{"formula": "LaMgPd2Ge2", "sg": "P-3m1", "xc": "DFT (r2SCAN)", "volume [Å³ per atom]": 19.5}
{"formula": "Ca2LaIrO6", "sg": "P21/c", "xc": "DFT (r2SCAN)", "volume [Å³ per atom]": 13.7}
{"formula": "BaSr3N2H2", "sg": "Cm", "xc": "DFT (r2SCAN)", "volume [Å³ per atom]": 20.7}
{"formula": "KH5", "sg": "Imm2", "xc": "DFT (r2SCAN)", "volume [Å³ per atom]": 11.8}
{"formula": "Ir2ZnB2", "sg": "I4/mmm", "lab value": "volume = 11.08 Å³/atom (diffraction)", "xc": "DFT (r2SCAN)", "volume [Å³ per atom]": 11.1}
{"formula": "Ni12Ga3Si", "sg": "P4/mmm", "xc": "DFT (r2SCAN)", "volume [Å³ per atom]": 10.9}
{"formula": "UGa3", "sg": "Pm-3m", "lab value": "volume = 19.16 Å³/atom (diffraction)", "xc": "DFT (r2SCAN)", "volume [Å³ per atom]": 19.3}
{"formula": "SrCaNF", "sg": "R3m", "xc": "DFT (r2SCAN)", "volume [Å³ per atom]": 17.1}
{"formula": "V5Ir4Pd", "sg": "P4/mmm", "xc": "DFT (r2SCAN)", "volume [Å³ per atom]": 13.8}
{"formula": "Tl2Ag2ThS4", "sg": "C2/m", "xc": "r2SCAN+rVV10", "volume [Å³ per atom]": 24.7}
{"formula": "TaWAl6", "sg": "P4/mmm", "xc": "DFT (r2SCAN)", "volume [Å³ per atom]": 15.3}
{"formula": "C13H13N3OS", "sg": "P21", "xc": "r2SCAN+rVV10", "volume [Å³ per atom]": 9.2}
{"formula": "Tb5Br8", "sg": "C2/m", "lab value": "volume = 30.01 Å³/atom (diffraction)", "xc": "r2SCAN+rVV10", "volume [Å³ per atom]": 30.3}
{"formula": "KNiUTe3", "sg": "Cmcm", "xc": "r2SCAN+rVV10", "volume [Å³ per atom]": 30.9}
{"formula": "V5Cr4", "sg": "I4/mmm", "xc": "DFT (r2SCAN)", "volume [Å³ per atom]": 12.6}
{"formula": "BaLuCuSe2S", "sg": "Cmcm", "xc": "DFT (r2SCAN)", "volume [Å³ per atom]": 24.0}